Simulation summary

compound  symmetry  case  functional  average volume per atom [Å3/atom]  lab value
fluorite-type RaF2  -  -  r²SCAN0  21.5  volume = 21.52 Å³/atom (diffraction)
SrPb2Bi  P4/mmm  -  HSE06  31.8  -
Al6PAs4Sb  P3m1  -  HISS  23.2  -
akimotoite (MgSiO3)  R-3  +4.5% uniaxial strain along [0001]  r²SCAN  9.0  unstrained MgSiO3 (R-3): volume = 8.75 Å³/atom (diffraction)
SrMgHfPt2  I-4m2  -  optB86b-vdW  22.3  -
WMo  Cmme  -  EAM (force field)  15.8  -
MgHg3SeTe3  R3m  +1.6% biaxial strain in the (0001) plane  PET-OMat-S (machine-learned potential)  35.5  -
Pd5Zn  Cmmm  -  GGA-PBEsol  14.3  -
In3Ga2AsBi4  R3m  -  GGA-PBEsol  33.4  -
HgZn3S4  P-43m  -  Stillinger-Weber (force field)  21.2  -
In7P4As3  R3m  -  GGA-PBEsol  26.6  -
ZrSc3Ag4Ga4  C2/m  -  PET-OMat-S (machine-learned potential)  18.7  -